At the r2SCAN level, NbMoWReSe8 in Pmm2, #25 (+1.5% biaxial strain in the (010) plane, other dimensions held) shows a density of electronic states g(E) within roughly 0.4 eV on either side of the Fermi level of 0.389 states/eV per atom.
At the PBEsol level, Mg2Hg3ZnS6 in P3m1, #156 shows a mean atomic volume of 23.4 Å³/atom.
According to MACE-MPA-0 (machine-learned potential), BaPd2O4 in P21/m, #11 has a formation energy of -1.14 eV/atom.
In the lab, FeSi2 (P4/mmm) shows a volume of 12.88 Å³/atom (diffraction). At the PBEsol level, FeSi2 in I4/mmm, #139 shows a mean atomic volume of 11.5 Å³/atom.
According to PBEsol, Ag8Ni in I4/mmm, #139 has a density of electronic states g(E) within roughly 0.2 eV on either side of the Fermi level of 0.335 states/eV per atom.
As measured, ZnIn2S4 (R3m) has a = 3.873, c = 37.067 Å (polytype IIIa) and a density of 4.38 g/cm³ ((III)a layered polytype). At the r²SCAN+D3(BJ) level, rhombohedral ZnIn2S4 in R3m shows a unit-cell parameter a of 3.873 Å, a length of lattice vector c of 36.64 Å, a mass per unit volume of 4.429 g cm⁻³ and an average nearest-neighbor distance of 2.436 Å.
In the lab, unstrained CsScH2P2O8 (P21/c) shows a volume of 12.88 Å³/atom (295 K, diffraction). According to r²SCAN+D3(BJ), CsScH2P2O8 in P21/c (+4.5% uniaxial strain along [100]) has a mean atomic volume of 13.0 Å³/atom.
According to PBEsol, Al3BAs3Sb in Amm2, #38 (-2% uniaxial strain along [001]) has a mean atomic volume of 21.6 Å³/atom.
According to DD-RSH-CAM, Al3BP3Sb in Amm2, #38 has a calculated band gap of 1.35 eV.
At the revTPSS level, Cu2MnSiS3Se in Cm, #8 (remark: doubtful: it includes the strain energy of another functional's geometry) shows a formation energy of -0.41 eV/atom.
According to LDA, Cs2PdTeO6 in P-3m1 has a formation energy of -1.44 eV/atom.
At the MS-B86bl level, TaAlGe in I4mm, #107 (on the lattice of WAlGe) shows a density of electronic states g(E) within roughly 0.2 eV on either side of the Fermi level of 0.736 states/eV per atom and an average v_F of 3.833 10⁵ m/s.
At the PBEsol level, Co7Ag in Fmm2, #42 (+2% biaxial strain in the (001) plane) shows a mean atomic volume of 11.4 Å³/atom.
According to PBEsol, In3GaN3Sb in Amm2 has a formation energy of 0.17 eV/atom.
According to HSE06, Mn6GaGe in P4/mmm, #123 (-1% biaxial strain in the (100) plane) has a density of electronic states g(E) within roughly 0.2 eV on either side of the Fermi level of 0.343 states/eV per atom, a near-E_F spin polarization of 19.95 % and a maximum spin magnetic moment on a single atom of 4.508 μB.
At the EAM (force field) level, Ag5Cu3 in I4mm shows a mean atomic volume of 15.1 Å³/atom.
According to PBEsol, BaCaSnBiO6 in F-43m has a density of electronic states g(E) within roughly 0.2 eV on either side of the Fermi level of 0.108 states/eV per atom.
According to HSE06, CsHS in P21/m, #11 (on the lattice of CsHSe) has a calculated minimum direct energy gap of 3.995 eV and a hole effective mass (harmonic mean over directions) of 1.431 m_0.
At the Stillinger-Weber (force field) level, ZnHgSSe in P3m1, #156 (-4.5% biaxial strain in the (10-10) plane) shows an E(ε) − E(0) of 35.54 meV/atom and a mean in-plane stress (negative in compression) of -5.320 GPa.
At the r2SCAN level, ordered Ge0.5Sn0.5Te in P4/mmm, #123 shows a unit-cell parameter a of 4.371 Å, a length of lattice vector c of 6.180 Å, a mass per unit volume of 6.279 g cm⁻³, an average nearest-neighbor distance of 3.090 Å, a shortest Te nearest-neighbour distance of 3.090 Å and a maximum first-shell bond length around tellurium of 3.091 Å.
According to rSCAN, GeSnC in P-3m1 (remark: doubtful: it includes the strain energy of another functional's geometry) has a formation energy of 0.59 eV/atom.
At the HSE06 level, La3CuZrS7 in P63 shows a mean atomic volume of 24.0 Å³/atom.
According to r2SCAN, ZnSnCl6 in P-3, #147 has an effective mass of electrons of 0.87 m_0.
In experiments on UAs (Fm-3m), the bulk modulus is 90 GPa. At the LDA level, rocksalt UAs shows a B_0 of 109 GPa.
Measurements on unstrained MgCu2SiS4 (Pmn21) find a band gap of 3.2 eV (powder, UV/Vis/NIR diffuse reflectance). At the r²SCAN0 level, MgCu2SiS4 in Pmn21 (+1% biaxial strain in the (001) plane, other dimensions held) shows a calculated minimum direct energy gap of 3.987 eV.
According to HSE06, CsK2AsO4 in I-42m, #121 (+0.5% uniaxial strain along [110]) has a calculated minimum direct energy gap of 5.210 eV, a hole effective mass (harmonic mean over directions) of 3.745 m_0, an E(ε) − E(0) of 0.022 meV/atom and a uniaxial stress (+ tensile, − compressive) of 0.080 GPa.
According to GFN1-xTB (tight binding), a 2D slab of WS2 (remark: without LO-TO splitting) has a highest-frequency Γ mode without LO–TO splitting of 450 cm-1.
At the PET-MAD-S 1.6 (machine-learned potential) level, RbMg2Zn2Bi3 in R-3m shows a formation energy of -0.30 eV/atom.
According to r2SCAN, MnFe3Pd3Ni in Pmm2 (at 4 GPa) has a density of electronic states g(E) within roughly 0.2 eV on either side of the Fermi level of 0.587 states/eV per atom, a near-E_F spin polarization of -54.74 % and a maximum spin magnetic moment on a single atom of 3.857 μB.
At the r2SCAN level, Zr3Ta3Si4 in Amm2, #38 shows a mean atomic volume of 17.1 Å³/atom.
According to r2SCAN, MnZnF4 in P-1 (remark: not the ground state) has a B_0 of 95 GPa.
According to r2SCAN, Ga6AlN2As5 in Cm, #8 has a formation energy of -0.36 eV/atom.